Computed values

Formula; Symmetry; Case; Functional; Result; lab value
N; Cmcm; +1.5% uniaxial strain along [010]; r2SCAN+D3(BJ); calculated E_g (direct) 7.637 eV; N2 (Pa-3): optical gap = 8.5 eV (film, 6 K, VUV absorption)
Li2GeSe3; Imm2; -; HSE; "calculated E_g (direct) 1.591 eV; hole eff. mass (directional harmonic avg.) 0.896 mₑ"; -
Mg2HfTiN4; P2/m; +1.5% uniaxial strain along [001]; B3PW91; calculated E_g (direct) 2.021 eV; -
beta-HfMo2O8; C2/c; +2% biaxial strain in the (001) plane; HSE; "calculated E_g (direct) 4.521 eV; E_strained − E_unstrained 5.788 meV/atom; average in-plane stress (tensile positive) 3.331 GPa"; -
Pb4SSe2Te; P4/mmm; -; HSE; calculated E_g (direct) 0.565 eV; -
Sc4Se3SCl4; Fmm2; +2% biaxial strain in the (001) plane; TASK; calculated E_g (direct) 2.755 eV; -
RbLiSnCl6; P312; at 4 GPa; HISS; calculated E_g (direct) 5.091 eV; -
Cd2InGa3O8; R-3m; on the lattice of Zn2InGa3O8; GGA-PBEsol; calculated E_g (direct) 1.889 eV; -
Mg5ZnTe6; P-31m; -; HISS+SOC; calculated E_g (direct) 0.524 eV; -
bromellite (BeO); -; -; DD-r2SCANH; calculated E_g (direct) 11.51 eV; band gap = 10.2 eV (bromellite)
CdHgZn2S4; Cm; -1.5% uniaxial strain along [010]; HLE16; calculated E_g (direct) 2.201 eV; -
BaSr2Cd2O5; C2/m; -; HSE; calculated E_g (direct) 3.211 eV; -